Computed values

formula; symmetry; case; experiment; method; remark; highest Γ-point phonon frequency [cm-1]
MgNa2SiO4; #20; -; -; MACE-MPA-0 (machine-learned potential); without LO-TO splitting; 908
AlN; Fm-3m; -3% biaxial strain in the (110) plane; AlN (F-43m): highest zone-centre phonon 646 cm⁻¹ (film, infrared spectroscopic ellipsometry); MEAM (force field); without LO-TO splitting; 617
AlHfC2; #166; -; -; PW91; without LO-TO splitting; 654
SnSi2O6; #21; -; -; PET-MAD-S 1.6+D3(BJ) (machine-learned potential); without LO-TO splitting; 1171